Simulation summary

With PET-MAD-S 1.6+D3(BJ) (machine-learned potential), we obtain for ordered Sc$_{0.5}$In$_{0.5}$N in R$\bar{3}$m, rhombohedral a lowest optical phonon at the zone centre (negative if imaginary) of 160.8 cm⁻¹. Calculations on CaAgScN$_{2}$ in R3m, rhombohedral with GGA-PBE yield a volume of 15.5 Å³/atom. With GGA-PBE, we obtain for Sr$_{2}$ZrRuO$_{6}$ in P4/mmm, tetragonal (at 8 GPa) a lattice constant a of 4.009 Å, a lattice constant c of 8.032 Å, a density of 5.963 g/cm³, a mean distance to the nearest neighbour of 2.147 Å, a shortest distance from Zr to its first shell of neighbours of 2.004 Å and a longest distance from Zr to its first shell of neighbours of 2.058 Å. Calculations on MoVS4 in P-6m2 with PBE+D3(BJ) yield a lattice constant a of 3.144 Å, a lattice constant c of 11.82 Å, a density of 4.513 g/cm³, a mean distance to the nearest neighbour of 2.370 Å, a shortest distance from S to its first shell of neighbours of 2.342 Å and a longest distance from S to its first shell of neighbours of 2.397 Å. With HSE06@PBE, we obtain for a sheet of Sb$_{2}$SeTe$_{2}$ (remark: doubtful) an electron affinity of 3.84 eV. In experiments on MgGeN2 (Pna21), the band gap is 4.28 eV (film, optical transmittance). Calculations on MgGeN$_{2}$ (magnesium germanium nitride) in P3m1, trigonal (-1.5% biaxial strain in the (0001) plane) with PBE0 yield a calculated smallest direct gap of 2.242 eV. With GGA-PBE, we obtain for MgScLuGe$_{2}$ in Cmmm, orthorhombic (remark: doubtful: it includes the strain energy of another functional's geometry) a formation energy of -0.66 eV/atom. Calculations on Nb$_{2}$GeS in Imm2, orthorhombic with PW91 yield a calculated band gap of 0.00 eV. Measurements on InSb (P63mc) find a = 4.571, c = 7.522 Å (nanostructure, X-ray diffraction). Measurements on unstrained InSb (F-43m) find a density of 5.78 g/cm³ (300 K). With GGA-PBE, we obtain for wurtzite indium antimonide (+3% biaxial strain in the (11-20) plane) a lattice constant a of 4.766 Å, a lattice constant c of 7.934 Å, a density of 5.159 g/cm³, a mean distance to the nearest neighbour of 2.896 Å, a shortest distance from Sb to its first shell of neighbours of 2.896 Å and a longest distance from Sb to its first shell of neighbours of 2.945 Å. With r2SCAN meta-GGA, we obtain for BaSrZr$_{2}$O$_{6}$ in P4/mmm, tetragonal (+1.6% uniaxial strain along [001]) a mean transverse strain of -0.308 %. With GGA-PBE, we obtain for Sn2RbAsBr2 in P-6m2, hexagonal a shear modulus (Hill average) of 11.60 GPa, a Young's modulus (Hill average) of 30.45 GPa, an elastic constant C11 of 36.56 GPa, an elastic constant C12 of 20.87 GPa, an elastic constant C13 of 19.07 GPa and an elastic constant C33 of 55.01 GPa. Calculations on Ga4Sb3As in P-43m (on the lattice of Ga4Sb3P) with r²SCAN+SOC (remark: doubtful) yield a density of states within about 0.2 eV of the Fermi level of 0.013 states/eV per atom. With GGA-PBEsol, we obtain for ordered Ge$_{0.25}$Si$_{0.75}$O$_{2}$ in C2, monoclinic (-1.5% uniaxial strain along [010], other dimensions held) a mean distance to the nearest neighbour of 1.634 Å, a shortest distance from Ge to its first shell of neighbours of 1.741 Å and a longest distance from Ge to its first shell of neighbours of 1.743 Å. In the lab, LaSi (Pnma) at ambient pressure shows a melting point of 1893 K (polycrystal, differential thermal analysis). Calculations on FeB-type lanthanum monosilicide (at 2 GPa) with GGA-PBEsol yield a density of states within about 0.2 eV of the Fermi level of 0.881 states/eV per atom and a melting point of 1735 K. Calculations on ordered Ga$_{0.2}$Al$_{0.8}$P in Imm2, orthorhombic (+0.5% uniaxial strain along [010]) with LAK (remark: doubtful) yield an electron effective mass of 0.36 m_e. Calculations on ScInGa2O6 in P-3m1 with r2SCAN meta-GGA yield a bulk modulus of 201 GPa. Calculations on Bi$_{4}$Sb$_{2}$Te$_{5}$Se in P3m1, trigonal (+3% biaxial strain in the (0001) plane) with PBE+D3(BJ) yield a calculated band gap of 0.00 eV. Calculations on TiNb$_{2}$S$_{4}$Se$_{2}$ in P$\bar{3}$m1, trigonal with PBE+D3(BJ) yield a formation energy of -1.14 eV/atom. Calculations on Fe$_{2}$Co$_{3}$PtNi$_{2}$ in Pmmm, orthorhombic with PET-OMat-S (machine-learned potential) yield a volume of 11.7 Å³/atom. Calculations on YSc$_{2}$InN$_{4}$ in Pmm2, orthorhombic with PET-OMat-S+D3(BJ) (machine-learned potential) (remark: without LO-TO splitting) yield a highest zone-center phonon of 594 cm-1. With optB88-vdW, we obtain for WReS$_{4}$ in Pm, monoclinic a volume of 18.8 Å³/atom. Calculations on ZrNbN$_{2}$ in P4/mmm, tetragonal (-1.5% biaxial strain in the (001) plane) with PET-OMat-S (machine-learned potential) yield an energy relative to the unstrained cell of 10.14 meV/atom and a mean in-plane stress, positive in tension of -9.719 GPa. With GGA-PBE, we obtain for GdCo5 in P6/mmm a formation energy of -0.07 eV/atom. With GGA-PBEsol, we obtain for ordered W$_{0.5}$Mo$_{0.5}$ in Cmmm, orthorhombic (+2% biaxial strain in the (001) plane) a volume of 15.8 Å³/atom.